Computed values

[DFT (PBE)] HgZn2Pb (F-43m): volume = 23.2 Å³ per atom
[MACE-MPA-0 (machine-learned potential)] AuBr (I4_1/amd), 6 GPa: volume = 24.9 Å³ per atom; vs observed: AuBr (I41/amd) at ambient pressure: volume = 27.85 Å³/atom (diffraction)